First-principles data

r2SCAN+rVV10 run on BiCuOSe (bismuth copper selenium oxide) in No. 129 finished: longitudinal sound velocity = 3.96 km s⁻¹, transverse sound velocity = 2.03 km s⁻¹, characteristic Debye temperature Θ = 261 K [lab value: longitudinal speed of sound 3.29 km/s (polycrystal, 295 K, ultrasonic pulse-echo), transverse speed of sound 1900 m/s, Debye temperature 243 K (from elastic constants)]
optB86b-vdW run on CdO in Fm-3m finished: longitudinal sound velocity = 5.02 km s⁻¹, transverse sound velocity = 2.45 km s⁻¹, characteristic Debye temperature Θ = 347 K [lab value: Debye temperature 255 K (NaCl type, 298 K, diffraction, X-ray Debye-Waller factors)]
PBE0 run on gallium tin sulfide (Ga2Sn2S5) in No. 33 finished: lattice parameter a = 12.597 Å, b = 6.346 Å, c-axis length = 11.003 Å [lab value: a = 12.41, b = 6.22, c = 10.88 Å (diffraction, on the paper's own axes)]
B3LYP run on dysprosium copper germanide (DyCuGe) in No. 186 finished: volume per atom = 20 Å3/atom
r2SCAN+D4 run on L10 platinum manganese (remark: in its own antiferromagnetic order) finished: net spin moment = 0.0 μB per atom
B3LYP run on gamma-dinickel orthosilicate finished: calculated smallest direct band-gap energy Eg,dir = 4.76 eV
r2SCAN+D4 run on SbSeI in Pnma (remark: the highest of several in any direction) finished: longitudinal-optical (LO) phonon frequency at the Brillouin zone center = 224 1/cm
r2SCAN0 run on HgIn2Se4 in I-4, on the r2SCAN+rVV10 structure finished: calculated energy band gap = 2.3 eV [lab value: band gap 1.58 eV (experimental column of Table 2)]
BEEF-vdW run on diopside (calcium magnesium disilicate) finished: formation energy = -3.0 eV per atom [lab value: formation enthalpy -3206.2 kJ/mol (diopside, 298 K)]
SCAN run on sodium zinc tin sulfide (Na2ZnSn2S6) in No. 43 finished: formation energy = -0.8 eV per atom
hybrid DFT (HSE06) run on wolframite-type MgMoO4 in P2/c (remark: of the electrons alone, at long wavelengths) finished: refraction index = 2.04, birefringence δ = 0.220 [lab value: MgMoO4 (C2/m): refractive index 1.83 (powder, at 589 nm, middle principal value, grain immersion in white light)]
rVV10 run on cubic thallium manganese trichloride finished: bulk elastic modulus = 40 GPa